Computed values

According to DFT-PBE, the Ta<sub>4</sub>WC<sub>5</sub>(100) surface [I4/m] (3.5 Å thin film) (remark: doubtful) has a mean density of states in a window of roughly ±0.2 eV centred on E<sub>F</sub> of 0.334 states/eV per atom.
At the DFT (LDA) level, the PdSe(10-10) surface [P6<sub>3</sub>/mmc] (13.3 Å thin film) shows a mean density of states in a window of roughly ±0.2 eV centred on E<sub>F</sub> of 0.537 states/eV per atom.
According to DFT-PBE, rammelsbergite (NiAs<sub>2</sub>) [Pnnm] (remark: doubtful) has a mean density of states in a window of roughly ±0.2 eV centred on E<sub>F</sub> of 0.395 states/eV per atom.
According to DFT-PBEsol, the B19 MoIr(001) surface (4.8 Å thin film) has a mean density of states in a window of roughly ±0.2 eV centred on E<sub>F</sub> of 1.099 states/eV per atom.
At the DFT-r2SCAN level, ZrSnSe<sub>4</sub> [C2/m] shows a mean density of states in a window of roughly ±0.2 eV centred on E<sub>F</sub> of 0.176 states/eV per atom.
At the LDA (VWN) level, the Ag<sub>3</sub>In(11-20) surface [P-6m2] (9.2 Å thin film) shows a mean density of states in a window of roughly ±0.2 eV centred on E<sub>F</sub> of 0.348 states/eV per atom.
At the DFT-PBEsol level, the (010) surface of Fe3CoPdNi [Amm2] (7.1 Å film) shows a mean density of states in a window of roughly ±0.2 eV centred on E<sub>F</sub> of 1.016 states/eV per atom, a spin polarisation in the vicinity of the Fermi level of -67.02 % and a largest local magnetic moment (spin contribution) of 2.975 μ_B.
At the r²SCAN+rVV10 level, Ni<sub>2</sub>TlS<sub>2</sub> [I4/mmm] shows a mean density of states in a window of roughly ±0.2 eV centred on E<sub>F</sub> of 0.881 states/eV per atom.
According to BLYP, HfTaC2 [P4/mmm] has a mean density of states in a window of roughly ±0.2 eV centred on E<sub>F</sub> of 0.276 states/eV per atom and an avg. Fermi velocity v<sub>F</sub> of 7.723 10⁵ m/s.
According to DFT-PBEsol, the bcc In(111) surface (8.6 Å thin film) (remark: doubtful) has a mean density of states in a window of roughly ±0.2 eV centred on E<sub>F</sub> of 0.381 states/eV per atom.
According to vdW-DF-cx, a (001)-oriented film of MoPt (approximately 10 Å in thickness, {10-10}-oriented in the parent hexagonal frame, iridium in place of the outermost platinum) has a mean density of states in a window of roughly ±0.2 eV centred on E<sub>F</sub> of 0.806 states/eV per atom.
At the DFT-r2SCAN level, the bcc Ta(001) surface (11.5 Å thin film) shows a mean density of states in a window of roughly ±0.2 eV centred on E<sub>F</sub> of 0.921 states/eV per atom.
According to DFT (LDA), the (0001) surface of Cu2ZrP2 [P-3m1] (18.3 Å film) has a mean density of states in a window of roughly ±0.2 eV centred on E<sub>F</sub> of 0.167 states/eV per atom.
At the DFT-PBE level, MgLiBi [F-43m] (remark: doubtful: the cell's symmetry or starting geometry may have kept it from a lower structure) shows a mean density of states in a window of roughly ±0.2 eV centred on E<sub>F</sub> of 0.266 states/eV per atom.
At the DFT-PBEsol level, the LiSr<sub>2</sub>Ge<sub>3</sub>(010) surface [Pnnm] (11.7 Å thin film) shows a mean density of states in a window of roughly ±0.2 eV centred on E<sub>F</sub> of 0.205 states/eV per atom.
At the DFT-PBE level, the ordered W<sub>0.5</sub>Mo<sub>0.5</sub>Si<sub>2</sub>(100) surface [C2/m] (15.6 Å thin film) shows a mean density of states in a window of roughly ±0.2 eV centred on E<sub>F</sub> of 0.293 states/eV per atom.
At the PW91 level, the (11-20) surface of LuScSbBi [R3m] (8.6 Å film) shows a mean density of states in a window of roughly ±0.2 eV centred on E<sub>F</sub> of 0.282 states/eV per atom.
According to DFT-PBE, MoSiC<sub>2</sub> [P6<sub>3</sub>mc] has a mean density of states in a window of roughly ±0.2 eV centred on E<sub>F</sub> of 0.446 states/eV per atom, a G<sub>Hill</sub> of 84.79 GPa, a Young's modulus E in the Hill approximation of 224.1 GPa, a stiffness matrix element C11 of 344.9 GPa, a stiffness matrix element C12 of 140.6 GPa and a stiffness matrix element C13 of 124.2 GPa.
At the DFT-r2SCAN level, the (001) surface of C49 TiSi2 [Cmcm] (3.5 Å film) shows a mean density of states in a window of roughly ±0.2 eV centred on E<sub>F</sub> of 0.622 states/eV per atom.
At the DFT-r2SCAN level, the Ge<sub>3</sub>C(11-20) surface [P-6m2] (3.6 Å thin film) shows a mean density of states in a window of roughly ±0.2 eV centred on E<sub>F</sub> of 0.280 states/eV per atom.
According to DFT-PBEsol, TiGe<sub>2</sub> [Immm] has a mean density of states in a window of roughly ±0.2 eV centred on E<sub>F</sub> of 0.548 states/eV per atom and an avg. Fermi velocity v<sub>F</sub> of 5.627 10⁵ m/s.
According to WC, Co [Fm-3m] has a mean density of states in a window of roughly ±0.2 eV centred on E<sub>F</sub> of 1.135 states/eV per atom, an avg. Fermi velocity v<sub>F</sub> of 3.763 10⁵ m/s, a spin polarisation in the vicinity of the Fermi level of -72.45 % and a largest local magnetic moment (spin contribution) of 1.646 μ_B. As measured, Co (cubic close-packed (fcc), nanocrystalline, Fm-3m) has an ordered moment of 1.8 μB (film, 21.6 nm, for Co, 300 K, SQUID magnetometry).
According to DFT (LDA), CoFe [Cmme] has a mean density of states in a window of roughly ±0.2 eV centred on E<sub>F</sub> of 1.293 states/eV per atom, an avg. Fermi velocity v<sub>F</sub> of 2.485 10⁵ m/s, a spin polarisation in the vicinity of the Fermi level of -49.46 % and a largest local magnetic moment (spin contribution) of 2.353 μ_B. Measurements on CoFe (Pm-3m) find an ordered moment of 2.8 μB (for Fe, ordered alloy, approximate, neutron diffraction and magnetization).
According to DFT-r2SCAN, a freestanding sheet of MoReSe<sub>4</sub> [Cm] (2L) has a mean density of states in a window of roughly ±0.2 eV centred on E<sub>F</sub> of 0.409 states/eV per atom.